[r2SCAN] orthorhombic Cu4Zn3 (Immm): density of states N(E) averaged over approximately EF ± 0.2 eV = 0.257 states/eV per atom
[MACE-MPA-0 (machine-learned potential)] tetragonal RbV2S2O (P4/mmm): Debye temperature from elastic constants = 288.6 K
[HSE06] tetragonal FePdSb (P4/nmm): calculated energy band gap = 0.00 eV
[PET-OMat-S (machine-learned potential)] tetragonal WPt4Ag3 (I4/mmm): compression modulus = 170 GPa
[sX-LDA] trigonal MgPbZnSe3 (P3m1): calculated minimum vertical band gap = 1.365 eV
[r2SCAN] cubic perovskite lanthanum iron oxide: density of states N(E) averaged over approximately EF ± 0.2 eV = 0.299 states/eV per atom, spin polarization near the Fermi level = -34.38 %, largest local spin magnetic moment μ_spin = 3.720 μ_B; vs expt.: LaFeO3 (orthorhombic perovskite, Pnma): ordered moment 4.6 μB (for Fe)
[PET-OMat-S (machine-learned potential)] tetragonal Co2Ag2Cu3 (I4mm): lowest zone-center optical phonon frequency (negative if imaginary) = 62.15 cm^-1
[r2SCAN] orthorhombic Ca2In6SiGe (Amm2): formation energy = -0.18 eV per atom
[r2SCAN+SOC] YPo (P63/mmc): formation energy = -1.00 eV per atom
[r2SCAN] tetragonal Ta8Ru3Cd (P4/mmm): theoretical density = 15.11 g/cm^3, mean NN distance = 2.785 Å, lattice parameter along the a axis = 3.196 Å, c-axis length = 20.04 Å, Cd-site bond length averaged over the 8 nearest neighbours = 2.945 Å
[r2SCAN] trigonal SiC (carborundum) (P3m1): directional harmonic mean hole mass ⟨1/mh*⟩⁻¹ = 0.547 mₑ; vs expt.: SiC (6H, P63mc): hole mass 1 m_e (p-type, Hall measurements)
[HSE06] hexagonal TiNi7 (P-6m2) (remark: doubtful): atomic volume = 11.4 Å^3/atom
[MACE-MPA-0 (machine-learned potential)] trigonal Ti3Si5C8 (P3m1): compression modulus = 178 GPa
[HISS] orthorhombic Sr2LiAuIn4 (Amm2): atomic volume = 26.0 Å^3/atom
[r2SCAN+rVV10] C15Bi2O15W3 (P-1), at 1.5 GPa: lattice parameter along the a axis = 6.576 Å, lattice constant b = 10.38 Å, c-axis length = 16.42 Å, theoretical density = 4.330 g/cm^3, mean NN distance = 1.316 Å, shortest O–neighbor distance in the first coordination shell = 1.142 Å; vs expt.: C15Bi2O15W3 (P-1): a = 6.927, b = 10.853, c = 17.25 Å (X-ray diffraction, on the paper's own axes)
[r2SCAN] orthorhombic Hf2Pt3Cu3 (Pmmm): atomic volume = 15.2 Å^3/atom